Calculated properties

- TiNb₃Si₂C₆ in P3m1, no. 156: PET-OMAD-S (machine-learned potential) E_form 0.01 eV per atom
- RuCo₃Si₈ in C2/m, no. 12: PBEsol E_form -0.49 eV per atom
- MgSiO₃ (magnesium metasilicate) in C2/m, no. 12, uniaxial [010] strain of +1.5%: HSE06@PBE computed minimum direct band gap 6.411 eV; vs measured: unstrained MgSiO3 (enstatite, Pbca): band gap = 8.8 eV (300 K, normal-incidence specular reflectance)
- simple cubic germanium: PBEsol average volume per atom 19.0 Å³ per atom; vs measured: Ge (Fd-3m): volume = 22.63 Å³/atom (298 K, diffraction)